solid Al(C5H7O3)3 (C5H7O3 has SMILES COC(=O)C=C(C)[O-]), molecular crystal, space group P-1, 2 formula units per primitive cell; r2SCAN+rVV10//rev-vdW-DF2 (remark: the same calculation in rev-vdW-DF2 missed its lab check on differences between like compounds; melting and decomposition are ignored; a very soft mode may overstate the entropy and pressure); vapour pressure at 25 °C expressed as log₁₀(p/Pa): -4.8; vapour pressure at 75 °C expressed as log₁₀(p/Pa): -1.1; vapour pressure at 125 °C expressed as log₁₀(p/Pa): 1.6; vapour pressure at 175 °C expressed as log₁₀(p/Pa): 3.7; T_sub(P_vap = 1 Torr): 410 K
extra Tl atom in organosilicate glass (SiCOH) with CH2 as a quarter of its bridges, charge +3, Fermi level at mid-gap, mean over cells' lowest sites; DD-PBE0 on r2SCAN geometries (remark: not checked against measurements; the glass is a bond-switching model); solution energy relative to an isolated Tl atom: 3.39 eV
Ti2N (P4_2/mnm), Si(Ti) center; optB86b-vdW on r2SCAN geometries (remark: not checked against measurements); solution energy of Si relative to bulk Si and bulk Ti: 3.11 eV
pristine Co(0001), surface Co atom (bonded to 9 Co, and to Cl and Mo of the adsorbate; 0.2 Å above the adsorbate-free surface's top heavy atom) beside reacted MoOCl4 (split into Cl2MoO (on Co) and 2 × Cl (on Co)), coverage 1.19 per nm²; r2SCAN ΔSCF on r2SCAN+rVV10 geometries (remark: its lab check passed, but had no case like this; other products may be lower; about the mean of a spin-split line); XPS chemical shift of Co 2p3/2 from the substrate component: -0.06 eV; initial-state component of the Co 2p3/2 binding energy shift with respect to the substrate line: -0.07 eV; screening component of the substrate-referenced cobalt 2p3/2 binding-energy shift: 0.01 eV
non-crystalline Si3N4 functionalized with NH2 at 4.3 groups/nm² and NH at 4.3 groups/nm², F atom (in F3Si; bonded to Si; one of 3 alike) of reacted SiF4 (split into F3Si (on N) and F (on Si)), coverage 0.86 per nm²; HSE06 ΔSCF on r2SCAN+rVV10 geometries (remark: not checked against measurements; one small patch, and a learned potential made the glass; the surface is metastable, as it has a lower form; other products may be lower); F 1s core-electron binding energy shift (ΔCEBE) relative to F bound to Si in an isolated SiF4 molecule: -3.40 eV
monoclinic HfO2 (P21/c), P on Hf's site, charge 0, spin 1/2, about C1 symmetry, nucleus: Hf with 7 O at 2.03 to 2.23 Å, 3.44 Å from the atom with the most spin; HSE06 hybrid DFT (remark: this charge is never the stable one; the isotropic part lacks core polarization); principal component of A(¹⁷⁷Hf) with the smallest absolute value: 12.2 MHz; principal component of A(¹⁷⁷Hf) with the second-largest magnitude: 12.4 MHz; hafnium-177 hyperfine interaction tensor eigenvalue farthest from zero: 17.2 MHz
Y2B3C2 (Cmmm), axes a < c < b; r2SCAN meta-GGA; a: 3.396 Å; unit cell dimension b: 13.698 Å; c: 3.642 Å; vs measured: a = 3.405, b = 13.765, c = 3.631 Å (diffraction, on the paper's own axes)
α-quartz SiO2, As(Si)–As(Si) center, charge +1, spin 1/2, about C1 symmetry, nucleus: Si with 4 O at 1.61 to 1.64 Å, 3.19 Å from the atom with the most spin; r2SCAN on HSE06 geometries (remark: this charge is never the stable one); site spin magnetisation (Voronoi-cell integration): 0.008 electrons
CH3CH2C adsorbed on Pt(111); rev-vdW-DF2; net Bader charge of the adsorbate: -0.02 e; change in work function due to adsorption of one adsorbate per 1.29 nm²: -0.52 eV; largest harmonic frequency of the adsorbed species: 3025 cm⁻¹
loss of one F atom from adsorbed SiClF2 to the surface, forming SiClF* and F*, on Si-terminated NiSi2(111); optB88-vdW//rev-vdW-DF2 (remark: not checked against measurements); energy change of the surface reaction, each species adsorbed on its own: 0.28 eV
aqueous conversion of [Zn(C2H3N3)2(H2O)4]²⁺ (octahedral, singlet, ligand bound by 2 ring N, protonated at ring N ×2) to [Zn(C2H3N3)2(H2O)3]²⁺ (trigonal bipyramidal, singlet, ligand bound by 2 ring N, protonated at ring N ×2), balanced by liquid water; ligand, in any protonation state: 1,2,4-triazole; ωB97M-V/SMD//B3LYP-D4 with no outer waters (remark: not checked against measurements); change in standard Gibbs free energy at 25 °C: -1.5 kJ/mol
amorphous Al2O3 with 7.2 OH per nm², reaction O-[C4H12NSi]* + MoO2Cl2 → O-MoOCl2(O[C4H12NSi])* at a full inhibitor layer of bis(dimethylamino)dimethylsilane (bound by SiMe2(NMe2)2 + H* → SiC4H12N* + C2H7N; 1.8 per nm²), less one molecule per cell,, 1.11 nm² cell; HSE06-D3(BJ)//r2SCAN+rVV10 (remark: not checked against measurements; one patch of a glass that a learned potential made; other bonds change too; the slab has a lower form); energy of the adsorbed products relative to the separated reactants: -1.12 eV
B4 ZnO, Zr(Zn) center, charge +2, no free-carrier scattering, 1e20 defects/cm³; HSE06 (partly with r2SCAN force constants) + T-matrix and Boltzmann transport (remark: the same calculation in r2SCAN missed its lab check on dopants that give free carriers; the defect's scattering is probably a little low; the change in the bonds probably reaches beyond the atoms calculated); phonon thermal conductivity normal to the c-axis at 300 K: 35.3 W/(m K); lattice thermal conductivity along the c axis at 300 K: 30.5 W/(m K)
the gas-phase dissociative electron attachment e⁻ + PH2(OiPr) → PH2 + OiPr⁻; CCSD(T)//ωB97X-D3(BJ) (remark: not checked against measurements); thermochemical onset at 0 K: 1.61 eV
one Pd atom on free-standing pristine monolayer 1H-MoS2, at 4% biaxial tension; RPBE on r2SCAN+rVV10 geometries (remark: not checked against measurements; assumes that the spin changes freely); barrier to cross the sheet from its landing position: 3.46 eV
underdense amorphous InGaZnO4 of density 5.53 g/cm³, O atom (bonded to 1 In and 2 Zn at 1.87 to 2.08 Å), defect-free, quenched sample 8; LAK on r2SCAN geometries (remark: such values missed their lab check; a learned potential made the glass); ¹⁷O NMR quadrupolar coupling parameter C_Q: 3.99 MHz
hexagonal La2O3, N(O)–H(i) center, in its lowest form at each charge; DD-r2SCAN (remark: not checked against measurements); V_rel (q = 0): 5.8 Å3; strain derivative of the formation energy in charge state 0 under tensile biaxial strain in the (001) plane: -62 meV/%; slope of defect formation energy vs. axial tensile strain, uniaxial stress in the [100] direction, q = 0: -12 meV/%
amorphous-phase Ga2O3, O atom (bonded to 3 Ga; 3.62 Å from the defect) (the higher in coupling of 2 such) at an O vacancy holding one H (charge -1; as H on metal; the missing O was bonded to 3 Ga; nearest metals Ga at 1.7 Å, Ga at 1.8 Å, Ga at 2.5 Å, Ga at 3.0 Å and Ga at 3.7 Å); r2SCAN meta-GGA (remark: such values missed their lab check; a learned potential made the glass; metals trap two of the electrons, and in HSE06 such forms are almost never as stable as charge +1; the sign means little, as η is near 1); ¹⁷O NMR quadrupolar coupling parameter C_Q: 3.33 MHz; ηQ: 0.98
the aqueous oxidation of the Si-Si bond of Si(SiH3)(OH)2-SiH3 (a cluster model of silicon) by H2O2 with HCl, 3 further explicit waters, etchant at 1 mol/L, its parts already together, multistep oxidation; B3LYP-D4/C-PCM (remark: this method missed its lab check); Gibbs free energy rise ΔG (25 °C, between the two barrier-defining points of ωB97M-V): 69.2 kJ/mol
thermal atomic layer deposition of Mo on Mo(321) from MoOCl4 and H2, with MoOCl4 dosed first, doses: 10 Pa for 2 s then 100 Pa for 10 s, with 5 s purges; a mean-field microkinetic model on r2SCAN+rVV10//rev-vdW-DF2 (worse than guessing on published processes) (remark: this model missed its lab check; every site acts as a step edge in the model; saturation is unsure, as dense layers rebuild the surface; no growth of Mo, with solid MoO2 favoured; that may be false, as this functional puts deposition too far uphill); net Mo atom uptake per ALD cycle at 100 °C: 0.00 atoms/nm²; net Mo atom uptake per ALD cycle at 200 °C: 0.00 atoms/nm²; net Mo atom uptake per ALD cycle at 300 °C: 0.00 atoms/nm²; net Mo atom uptake per ALD cycle at 400 °C: 0.00 atoms/nm²
the gas-phase dissociative electron attachment e⁻ + HfF4(NCMe) → HfF3(NCMe) + F⁻, NCMe: acetonitrile; PBE0-D3(BJ)//ωB97X-D3(BJ) (remark: not checked against measurements); thermochemical onset at 0 K: 3.00 eV
the gas-phase ligand exchange WCl5 + SiH2I2 → WCl4I + SiH2ClI; ωB97X-D3(BJ); bond length r(W–Cl) (reactant 1, reacting bond): 2.30 Å; W–Cl Mayer bond order in the first reactant (reacting bond): 1.10; Hirshfeld charge of W in the first reactant: 0.51 e; internuclear distance of the reacting Si–I bond in the second reactant: 2.41 Å; Mayer's bond order for the reacting silicon-iodine bond in the second-listed reactant: 1.18; Hirshfeld charge of the silicon atom in the second reactant: 0.24 e
reaction Rh(CH2CHCH2)3(g) + 9 (CH3)2NNH2(g) → Rh(s) + 9 CH3NCH2(g) + 9 HCN(g) + 33/2 H2(g); optB88-vdW//rev-vdW-DF2 (remark: this method missed its lab check, putting depositions too far uphill); ΔE_elec of reaction: 14.55 eV; ΔG at 200 °C with each gas at 1 bar: -6.86 eV; ΔG at 300 °C with each gas at 1 bar: -10.36 eV; ΔG at 400 °C with each gas at 1 bar: -13.91 eV
substitutional W on an Ga site with added H near the amorphous HfO2/amorphous InGa3Zn2O8 interface, 1.5 Å into the amorphous InGa3Zn2O8 from interface 1; r2SCAN meta-GGA (remark: one site in one model; a metastable level in HSE06; the glass itself may hold the carrier; includes a wider rearrangement of the stack; the same calculation in HSE06 missed its lab check); Et − Ev (+3/+2), a-InGa3Zn2O8: 1.65 eV
gas-phase reaction Mg(SiH3)2 → Mg(SiH3) + SiH3; ωB97M-V//PBE0-D3(BJ) (remark: not checked against measurements); bond strength as the dissociation enthalpy at T = 298 K: 249.0 kJ/mol; ΔG (298 K, 1 bar): 208 kJ/mol; ΔG (500 K, 1 bar): 179 kJ/mol; ΔG (700 K, 1 bar): 150 kJ/mol
interstitial H near the interface of h-BN on monolayer MoS2, 0.5 Å into the h-BN from interface 1, bonded to 1 N at charge +1, bonded to 1 S at charge -1, Fermi level at the VBM of monolayer MoS2, against H2 molecules; HSE06+D3(BJ) (remark: one site in one model; includes a wider rearrangement of the stack; not converged with the cell's size; not checked against measurements); E_form(q = -1): 3.41 eV
P solute at the Σ5(210)[001] STGB in fcc Cu, substituting on the most open Cu site, one solute atom per 0.86 nm²; r2SCAN meta-GGA (remark: this method missed its lab check); segregation energy relative to a substitutional site in bulk Cu (negative = favorable segregation): -0.03 eV
amorphous Ta2O5 with 4.7 OH per nm², MoF6 adsorbed, 1.27 nm² cell; optB88-vdW//r2SCAN+rVV10 (remark: not checked against measurements; includes a surface proton's move; one patch of a glass that a learned potential made; the slab has a lower form); adsorption energy for molecular (undissociated) adsorption, negative if favourable: -1.48 eV
dissociation of an isolated CrS2 molecule into CrS and S⁻ upon capture of a free electron; CCSD(T)//ωB97X-D3(BJ) (remark: not checked against measurements; some of this molecule's thresholds have a large triples correction); thermochemical onset at 0 K: 1.34 eV
monoclinic ZrO2 (P21/c), interstitial Zr, charge 0, atom: O with 4 Zr at 2.14 to 2.22 Å, 2.2 Å from the defect; r2SCAN meta-GGA; ground-state Bader charge of O: -1.36 e; Bader charge difference Δq of O (defective minus pristine crystal): -0.06 e
reaction Ga(OH)2(H2O)-OGa(OH)2(H2O) + CH3COOH (aq, Ga-O cleavage, Ga2O3 cluster model), 3 further explicit waters, etchant at 1 mol/L, a path on which the metal first binds the new group; ωB97M-V/SMD//B3LYP-D4 (remark: this method missed its lab check; the change with temperature is unreliable; the metal has fewer neighbors than in many solids, so may react far more easily than its film; the metal may hold too few waters; ωB97M-V's barriers on metals are below measured ones; forms with a further bridge, which can be much lower, were left out); Gibbs energy of activation at 80 °C taken as the largest increase from the reactants or any preceding minimum: 45.4 kJ/mol; log₁₀(k_TST/s⁻¹) per bond (80 °C, [etchant] = 1 M): 6.2
gaseous PtF3⁺, triplet, cation of: platinum trifluoride; ωB97X-D3(BJ) (remark: a ground state's spin is unsure); minimum Pt–F distance between central atom and ligand: 1.784 Å; longest Pt–F distance from the central atom to a ligand: 1.820 Å; smallest ∠(F–Pt–F): 97 deg; widest F–Pt–F angle: 166 deg